Simulation summary

TiNbSnC (space group P-3m1), constrained to the TiNbGaC lattice / r2SCAN meta-GGA / mean distance to the nearest neighbour 2.301 Å / mean distance from the Sn site to its 12 nearest neighbours 2.981 Å
Y6Pd2LiZn3 (space group I4mm), constrained to the Y6Pd2LiAg3 lattice / r2SCAN+SOC / density of states within about 0.4 eV of the Fermi level 0.675 states/eV per atom
Si6CGe5 (space group C2) / GFN1-xTB (tight binding) / volume 20.5 Å³/atom
inverse perovskite Ti3InN, under uniaxial strain of +3% in the [001] direction / r2SCAN meta-GGA / lowest optical phonon at the zone centre (negative if imaginary) 163.8 cm⁻¹
Ni4Cu3 (space group R3) / r2SCAN meta-GGA (remark: without LO-TO splitting) / top optical phonon 272 cm-1
PdAuIn2 (space group P4/mmm), at 10 GPa / MACE-MPA-0 (machine-learned potential) / volume 17.7 Å³/atom
Ga6P3As2Sb (space group P-4m2) / r2SCAN meta-GGA / energy of formation -0.42 eV/atom
rhombohedral perovskite LaGaO3, +3.6% biaxial strain parallel to (0001) / DFT (PBEsol) / lowest optical phonon at the zone centre (negative if imaginary) 65.69 cm⁻¹ / mean electronic relative permittivity 5.226 / long-wavelength refractive index (mean over directions) 2.286 / birefringence (extraordinary less ordinary index) -0.084
4H-SnS2 (space group P63mc), shear strain of +3.6% between the [0001] and [1-100] directions / r2SCAN+D3(BJ) (remark: without LO-TO splitting) / top optical phonon 363 cm-1; vs experimental value: unstrained SnS2 (P-3m1): highest zone-centre phonon 339 cm⁻¹ (single crystal, room-temperature far-infrared reflectivity)
CoPt2Ni (space group P4/mmm) / r2SCAN+SOC / density of states within about 0.2 eV of the Fermi level 0.934 states/eV per atom / largest spin moment on one atom 2.217 μB / largest orbital moment on one atom, in size 0.091 μB
ordered Cs0.5Rb0.5LaO2 (space group P-6m2) / DFT (PBEsol) / static permittivity 19.2
ZnRh2NiC (space group P4/mmm) / LDA (VWN) / density of states within about 0.2 eV of the Fermi level 0.246 states/eV per atom
LaPt2ZnAg (space group F222) / r2SCAN meta-GGA / volume 20.1 Å³/atom
Hf2Sn3S10 (space group P-3m1) / rVV10 / energy of formation -0.97 eV/atom
Ta (space group Im-3m), -1% uniaxial strain along [001] / r2SCAN meta-GGA / density 16.68 g/cm³ / mean distance to the nearest neighbour 2.860 Å / shortest distance from Ta to its first shell of neighbours 2.860 Å / longest distance from Ta to its first shell of neighbours 2.860 Å / mean transverse strain 0.403 %; vs experimental value: unstrained Ta (Im-3m): density 16.68 g/cm³ (298 K, from structural data)
BaCdBiH (space group P3m1) / r2SCAN meta-GGA / energy of formation -0.67 eV/atom